Computed values

hexagonal ZrMgS₂ in P6₃/mmc; DFT-PBE; net spin moment 0.00 μ_B/atom
tetragonal NbTiHf₂Ge₂ in P4₂/mmc; DFT-PBEsol; electron-phonon-coupling-weighted log-average phonon energy 17.1 meV; clean-limit London penetration depth 61 nm; ξ0 (clean limit) 453 nm; Fermi-surface variation of the superconducting energy gap Δ 90 %; λ⟨ω²⟩ 221 meV²
NiSiP4 in P21/c; DFT (r2SCAN); volumetric mass density 4.01 g/cc; energy relative to the most stable decomposition products 9 meV/atom; cohesive energy 4.10 eV per atom; Fermi-level density of states 0.12 per eV per atom
tetragonal Zn₄CsP₃ in P4/mmm; DD-RSH-CAM with spin-orbit coupling; computed electronic band gap 1.22 eV
monoclinic ZrNa₃F₆ in C2/m; DFT (r2SCAN); net spin moment 0.00 μ_B/atom
tetragonal Sr₂BaBN₃ in P4/mmm; r²SCAN+rVV10; volumetric mass density 4.61 g/cc; energy relative to the most stable decomposition products 63 meV/atom; cohesive energy 4.90 eV per atom
hexagonal Al₃Au₂CuSc₃ in P-62m; DFT (r2SCAN); bulk modulus K 113 GPa
hexagonal GaLa₃ in P6₃/mmc; DFT (r2SCAN); net spin moment 0.00 μ_B/atom
Na2Cd2O3 in F-43m; r²SCAN+U; volumetric mass density 4.95 g/cc
AgBi2S3Cl in P21/m; DFT (r2SCAN); E_f -0.53 eV per atom
monoclinic ZnCdCl₄ in P2/m; HSE06+D3; computed direct band gap 5.01 eV; volumetric mass density 3.60 g/cc
orthorhombic LuOCl in Pmmn; DFT (r2SCAN); atomic volume 21.4 Å³ per atom
orthorhombic NiYbC₂ in Amm2; DFT (r2SCAN); shear modulus μ 96 GPa; modulus of elasticity 235 GPa
monoclinic PbBeO₄H₄ in C2; r²SCAN+rVV10; net spin moment 0.00 μ_B/atom
MnVSe2 in R-3m; DFT (r2SCAN); net spin moment 0.00 μ_B/atom
eitelite Na₂MgC₂O₆; r²SCAN+rVV10; bulk modulus K 81 GPa [measured: bulk modulus 68.6 GPa (single crystal, synchrotron single-crystal XRD in a diamond-anvil cell)]
HgIn2Te4 in I-42m; r²SCAN+rVV10; shear modulus μ 15 GPa; modulus of elasticity 39 GPa
orthorhombic HgPb₃S₄ in Amm2; DFT (r2SCAN); volumetric mass density 7.36 g/cc; energy relative to the most stable decomposition products 21 meV/atom; cohesive energy 3.13 eV per atom
tetragonal Lu₂Ba₃O₆ in I4/mmm; GW (G₀W₀@r²SCAN); computed electronic band gap 4.01 eV
Ag12Te5S2 in P-3m1; DFT-PBE; net spin moment 0.00 μ_B/atom
KSrBi in P4/nmm; hybrid DFT (HSE06); computed direct band gap 1.23 eV
MnGeTeO6 in P42nm; DFT (r2SCAN); atomic volume 10.8 Å³ per atom
orthorhombic IrSbTe in Pca2₁; r²SCAN+rVV10; E_f -0.49 eV per atom
Cs2NaLuF6 in Fm-3m; r²SCAN0; computed direct band gap 10.33 eV; volumetric mass density 5.37 g/cc; energy relative to the most stable decomposition products -28 meV/atom